Nd2CuO4-type La2PdO4: calculated and measured properties

Lattice constant a: calculated: DFT-r2SCAN 4.065 Å; DFT-PBEsol 4.041 Å; DFT-PBE 3.999 Å | measured: 4.055 Å (diffraction)
Volume: calculated: vdW-DF2 16.26 Å³/atom; SCAN 14.75 Å³/atom; r²SCAN+rVV10 14.68 Å³/atom; PET-OMat-S (machine-learned potential) 15.11 Å³/atom; DFT-HSE06 14.73 Å³/atom; DFT-PBEsol 14.52 Å³/atom; DFT-PBE 15.09 Å³/atom; DFT-r2SCAN 14.85 Å³/atom; WC 14.55 Å³/atom; CHGNet 0.3.0 (machine-learned potential) 15.15 Å³/atom; MACE-MPA-0 (machine-learned potential) 14.88 Å³/atom; vdW-DF-cx 14.48 Å³/atom | measured: 14.82 Å³/atom (diffraction)
Density: calculated: DFT-HSE06 7.22 g/cm³; DFT-r2SCAN 7.16 g/cm³; DFT-PBEsol 7.321 g/cm³; DFT-PBE 7.03 g/cm³; r²SCAN+rVV10 7.24 g/cm³ | measured: 7.177 g/cm³ (powder, X-ray)
Lattice constant c: calculated: DFT-PBEsol 12.46 Å; DFT-r2SCAN 12.56 Å; DFT-PBE 13.12 Å | measured: 12.62 Å (diffraction)